First-principles data

formula  symmetry  system  theory  volume per atom [Å^3/atom]  experiment
Co4NiPt  P6/mmm, hexagonal  -  LDA  11  -
FePd5  Cmmm, orthorhombic  -  r²SCAN  15  -
C3Nb2W2  C2/m, monoclinic  -  GGA-PBEsol  12  -
ordered AgAl0.5Ga0.5S2  P3m1, trigonal  m/n superlattice, m = 1, n = 1  HSE  19  -
ordered Ca3Sn0.5Ge0.5O  Pmma, orthorhombic  m/n superlattice, m = 2, n = 2  GGA-PBEsol  21  -
ordered Ga0.5Al0.25In0.25Se0.5S0.5  P3m1, trigonal  m/n superlattice, m = 2, n = 2  SevenNet-0+D3(BJ) (machine-learned potential)  24  -
CeN2Sr  R-3m, rhombohedral  -  HSE  17  volume 17.00 Å³/atom (diffraction)
CoMn  Cmcm, orthorhombic  -  MEAM (force field)  12  -
PbTiS3  Pm-3m  -  PET-MAD-S 1.6 (machine-learned potential)  22  -
BrClILa  Pm, monoclinic  m/n superlattice, m = 3, n = 3  HSE  32  -
TaW  Pm-3m  -  LDA  16  -
BiSc  P6_3/mmc, hexagonal  -  r²SCAN  27  -
Mo2Re2TaTi  Imm2, orthorhombic  m/n superlattice, m = 1, n = 1  PET-OMAD-S (machine-learned potential)  16  -
ordered Si0.5Ge0.5S2  P-3m1, trigonal  m/n superlattice, m = 2, n = 2  LDA  18  -
Ni2PdPtSi2  P2_1/m, monoclinic  m/n superlattice, m = 2, n = 2  r²SCAN  13  -
AsCo2PTi  P3m1, trigonal  m/n superlattice, m = 3, n = 3  r²SCAN  14  -
PdPtSi  P4/nmm, tetragonal  m/n superlattice, m = 1, n = 1  GGA-PBEsol  15  -
Al4Mg4SiZn  Pmmm, orthorhombic  m/n superlattice, m = 1, n = 1  PET-OMAD-S (machine-learned potential)  18  -
B3C2Er2  Cmmm, orthorhombic  -  GGA-PBEsol  12  -
AgIn4LiSn2Sr2  Aem2, orthorhombic  m/n superlattice, m = 2, n = 2  r2SCAN+SOC  27  -
ordered SnZn0.5Cd0.5Te2  P3m1, trigonal  m/n superlattice, m = 1, n = 1  optPBE-vdW  37  -
3R-AlCuO2  -  -  rigid-ion Morse (force field)  10  volume 10.04 Å³/atom (diffraction)
Ni2Rh4TaW  Cm, monoclinic  m/n superlattice, m = 2, n = 2  HSE  13  -
CoMn2RhZn4  P4/mmm, tetragonal  m/n superlattice, m = 1, n = 1  MACE-MPA-0 (machine-learned potential)  14  -